DFT results

Within PBE0, TeO2 (tellurium dioxide) [Fdd2] is found to have a calculated direct band gap of 5.940 eV. In the lab, TeO2 (alpha-TeO2 (paratellurite), P41212) shows a smallest direct gap of 3.79 eV (powder, diffuse reflectance spectroscopy).
ZnAl2SnAs4 [I-42m] was studied in r²SCAN+SOC, where its calculated direct band gap equals 1.170 eV.
InS (indium monosulfide) [R3m] (-1.2% biaxial strain parallel to (0001)) was studied in DFT-LDA, where its calculated direct band gap equals 0.775 eV. In the lab, unstrained InS (Pnnm) shows a smallest direct gap of 2.45 eV (single crystal, 290 K, electroreflectance).
Within AM05, ordered In0.5Ga0.25Al0.25P [R3m] is found to have a calculated direct band gap of 0.964 eV.
Within GGA-PBEsol, AuBS2 [P21] (with the lattice vectors of AgBS2) is found to have a calculated direct band gap of 0.809 eV.
Within r2SCAN meta-GGA, AsN2F5 [Immm] is found to have a calculated direct band gap of 5.264 eV.
Cd2Zn3Te5 [I-4m2] (+3.6% shear strain between [100] and [001]) was studied in M05, where its calculated direct band gap equals 2.486 eV. Experimentally, Cd0.4Zn0.6Te (alloy, zincblende, F-43m) has an optical gap of 1.7 eV (film, direct, thermally evaporated, annealed at 400 C in Ar, UV-VIS-NIR spectroscopy).
Al2Te3 [P3m1] was studied in vdW-DF, where its calculated direct band gap equals 1.205 eV. Experimentally, Al2Te3 (hexagonal, P63mc) has a band gap of 2.3 eV.
Y2S3 (yttrium sulfide) [C2/c] (with the lattice vectors of Sc2S3) was studied in HISS+SOC, where its calculated direct band gap equals 2.401 eV. Experimentally, unstrained Y2S3 (monoclinic, P21/m) has a band gap of 2.58 eV.
Within HSEsol+SOC, TaVNi2Al2 [P-4m2] (remark: doubtful: the gap is so narrow that the bands may be crossed or inverted) is found to have a calculated direct band gap of 0.085 eV.
Within r²SCAN0, MgP2O6 (magnesium metaphosphate) [P-31m] (with the lattice vectors of MgAs2O6) is found to have a calculated direct band gap of 7.204 eV.
Within HSE06 hybrid DFT, KLiO [Cmce] is found to have a calculated direct band gap of 4.008 eV.
MgSbSe2I [C2/m] (+1.6% [100] uniaxial strain) was studied in GGA-PBEsol, where its calculated direct band gap equals 1.429 eV.
Cd8S6TeSe [Pm] (on the lattice of Hg8S6TeSe) was studied in r2SCAN meta-GGA, where its calculated direct band gap equals 1.309 eV.
Within vdW-DF3-opt1, AlB3N4 [P-4m2] (-1.5% uniaxial strain along [110]) is found to have a calculated direct band gap of 3.482 eV.
GaBNAs [P-6m2] (at p = 1.5 GPa) was studied in PBE0, where its calculated direct band gap equals 1.172 eV.
In3Al3P2Sb4 [P3m1] (with the lattice vectors of Ga3Al3P2Sb4) was studied in r2SCAN meta-GGA (remark: doubtful: the gap is so narrow that the bands may be crossed or inverted), where its calculated direct band gap equals 0.110 eV.
Within DFT-LDA, H2HgNCl [Pmma] (+1% [010] uniaxial strain, lateral dimensions fixed) is found to have a calculated direct band gap of 2.787 eV.
Cd3ZnS4 [P-43m] (at 1.5 GPa) was studied in r2SCAN meta-GGA, where its calculated direct band gap equals 1.794 eV.
pyrochlore scandium disilicate (-3% biaxial strain parallel to (111)) was studied in HSE06 hybrid DFT, where its calculated direct band gap equals 5.758 eV.
ordered MgS0.8Te0.2 [I-4m2] was studied in HISS, where its calculated direct band gap equals 3.229 eV.
RbAsH2 [Cm] (with the lattice vectors of CsAsH2) was studied in PBE0, where its calculated direct band gap equals 2.836 eV.
Within MS0, YGa3N4 [R3m] is found to have a calculated direct band gap of 1.620 eV.
Within DD-r²SCANH, GaAl2N3 [P4/nmm] (at p = 5 GPa) is found to have a calculated direct band gap of 4.552 eV. As measured, GaAl2N3 (alloy, P63mc) has a band gap of 4.87 eV (film, optical transmittance and reflectance).